DFT results

Q: What does r²SCAN give for ordered Mg$_{0.5}$Zn$_{0.5}$O (I4$_{1}$/amd, No. 141)?
A: The optical dielectric constant calculated with r2SCAN is 3.81.

Q: What does r²SCAN give for Ta9O21(AsO4) (I-4)?
A: The optical dielectric constant calculated with r2SCAN is 4.52.

Task: estimate the r²SCAN result for malayaite (SnCaSiO$_{5}$).
Answer: optical dielectric constant calculated with r2SCAN 3.21

Task: estimate the r²SCAN result for monobasic lead sulfate (C2/m, No. 12).
Answer: optical dielectric constant calculated with r2SCAN 3.81

Q: What does r²SCAN give for TiH$_{2}$P$_{2}$O$_{6}$ (P$\bar{3}$, No. 147)?
A: The optical dielectric constant calculated with r2SCAN is 3.53.

Q: What does r²SCAN give for Li3VS4 (P-43m)?
A: The optical dielectric constant calculated with r2SCAN is 3.14.

Task: estimate the r²SCAN result for BiBaO$_{2}$Cl (Cmcm, No. 63).
Answer: optical dielectric constant calculated with r2SCAN 3.87

Task: estimate the r²SCAN result for lithium tetrachlorozincate (Cmmm, No. 65).
Answer: optical dielectric constant calculated with r2SCAN 3.01

Task: estimate the r²SCAN result for LiSiBO4 (Pc).
Answer: optical dielectric constant calculated with r2SCAN 2.60

Q: What does r²SCAN give for rock-salt calcium telluride (Fm$\bar{3}$m, No. 225)?
A: The optical dielectric constant calculated with r2SCAN is 5.92.

Task: estimate the r²SCAN result for CuKRbP (Pbcm, No. 57).
Answer: optical dielectric constant calculated with r2SCAN 5.68

Q: What does r²SCAN give for Ba2Br4·H2O (Pmm2)?
A: The optical dielectric constant calculated with r2SCAN is 3.15.

Task: estimate the r²SCAN result for BeSi$_{2}$O$_{5}$ (Ccc2, No. 37).
Answer: optical dielectric constant calculated with r2SCAN 2.44

Q: What does r²SCAN give for MgICl (P$\bar{3}$m1, No. 164)?
A: The optical dielectric constant calculated with r2SCAN is 3.46.

Q: What does r²SCAN give for sodium tetrafluoroantimonate (P2$_{1}$/c, No. 14)?
A: The optical dielectric constant calculated with r2SCAN is 2.46.

Q: What does r²SCAN give for B1 potassium chloride?
A: The optical dielectric constant calculated with r2SCAN is 2.28.
When KCl (Fm-3m) is measured, the electronic permittivity is 2.19.

Q: What does r²SCAN give for scheelite-type barium molybdate?
A: The optical dielectric constant calculated with r2SCAN is 3.38.

Task: estimate the r²SCAN result for CaCs$_{2}$Te$_{2}$ (P$\bar{3}$m1, No. 164).
Answer: optical dielectric constant calculated with r2SCAN 4.79

Q: What does r²SCAN give for marshite (copper iodide)?
A: The optical dielectric constant calculated with r2SCAN is 5.74.
Experimentally, it has an electronic permittivity of 5.5 (optical dielectric constant).

Q: What does r²SCAN give for ScCaO$_{2}$Cl (C2/m, No. 12)?
A: The optical dielectric constant calculated with r2SCAN is 3.30.

Q: What does r²SCAN give for ScTlSe$_{2}$ (R$\bar{3}$m, No. 166)?
A: The optical dielectric constant calculated with r2SCAN is 9.28.

Q: What does r²SCAN give for hafnium nitride bromide (Pmmn, No. 59)?
A: The optical dielectric constant calculated with r2SCAN is 4.92.

Q: What does r²SCAN give for rock-salt sodium chloride (Fm$\bar{3}$m, No. 225)?
A: The optical dielectric constant calculated with r2SCAN is 2.41.
Experiment gives it an electronic permittivity of 2.3 (NaCl type).

Task: estimate the r²SCAN result for Na$_{5}$N$_{3}$Cl$_{4}$ (C2/m, No. 12).
Answer: optical dielectric constant calculated with r2SCAN 2.40

Task: estimate the r²SCAN result for scheelite-type silver pertechnetate (I4$_{1}$/a, No. 88).
Answer: optical dielectric constant calculated with r2SCAN 5.12

Q: What does r²SCAN give for TcCuO$_{4}$ (P$\bar{4}$3m, No. 215)?
A: The optical dielectric constant calculated with r2SCAN is 8.00.

Q: What does r²SCAN give for TaSbO5 (P-1)?
A: The optical dielectric constant calculated with r2SCAN is 4.43.

Task: estimate the r²SCAN result for K4MgCdO4 (I222).
Answer: optical dielectric constant calculated with r2SCAN 3.03

Task: estimate the r²SCAN result for CuYCaBr$_{6}$ (C2, No. 5).
Answer: optical dielectric constant calculated with r2SCAN 3.44

Task: estimate the r²SCAN result for TlTeF$_{5}$ (P2$_{1}$/m, No. 11).
Answer: optical dielectric constant calculated with r2SCAN 2.61

Task: estimate the r²SCAN result for yttrium(III) telluride (C2/m, No. 12).
Answer: optical dielectric constant calculated with r2SCAN 8.10

Q: What does r²SCAN give for barium orthophosphate (R$\bar{3}$m, No. 166)?
A: The optical dielectric constant calculated with r2SCAN is 3.11.